First-principles data

At the GGA-PBE level, KSrCO3F (11-20) (P-6m2) (10.5 Å slab) shows an electron affinity (EA) of 1.75 eV.
At the MS2 level, a sheet of SnPtS4 (C2/m) (2-layer-thick film) shows an electron affinity (EA) of 4.91 eV.
According to PBE+D3, Ga5P4As (11-20) (R3m) (7.8 Å slab) has an electron affinity (EA) of 4.02 eV.
According to GGA-PBE, SnSiC2 (110) (I-42d) (8.4 Å slab) has an electron affinity (EA) of 4.69 eV.
According to rVV10, Y2Pt2BiSb (11-20) (R3m) (9.4 Å slab) has an electron affinity (EA) of 3.84 eV.
According to DFT-LDA, a sheet of In6TeS5 (remark: doubtful) has an electron affinity (EA) of 4.76 eV.
At the rev-vdW-DF2 level, a neutral Te-on-S antisite in a sheet of Ga6Te3SeS2 (36-atom cell) (remark: doubtful) shows an electron affinity (EA) of 4.34 eV.
According to revPBE+D3(BJ), a (010) film of SrCl2 (about 13 Å thick) has an electron affinity (EA) of 2.10 eV.
At the PBE+D3(BJ) level, a sheet of In2SeS (P-3m1) (3-layer-thick film) (remark: doubtful) shows an electron affinity (EA) of 4.87 eV.
At the r2SCAN+rVV10 level, AlSc2N3 (001) (I4/mmm) (13.1 Å slab) shows an electron affinity (EA) of 2.69 eV.
At the PBE+D3(BJ) level, a sheet of Sb2S3 (Pnma) (1-layer) shows an electron affinity (EA) of 4.21 eV.
According to r2SCAN+D3(BJ), a sheet of SiSSe (P3m1) (2-layer-thick film) (remark: doubtful) has an electron affinity (EA) of 5.42 eV.
At the HSE06 hybrid DFT level, In3PAsSb (100) (Imm2) (10.9 Å slab) shows an electron affinity (EA) of 3.84 eV.
At the HSE06 hybrid DFT level, β-LiGaO2 (100) (5.4 Å slab) shows an electron affinity (EA) of 2.08 eV.
At the r2SCAN meta-GGA level, a (11-20) film of ScInN2 (about 7 Å thick) shows an electron affinity (EA) of 3.07 eV.
According to revPBE, rock-salt NaCl (110) (Fm-3m) (4.0 Å slab) has an electron affinity (EA) of 1.80 eV. In the lab, NaCl (Fm-3m) shows an electron affinity of 0.8 eV (published photoelectric threshold minus luminescence-excitation gap).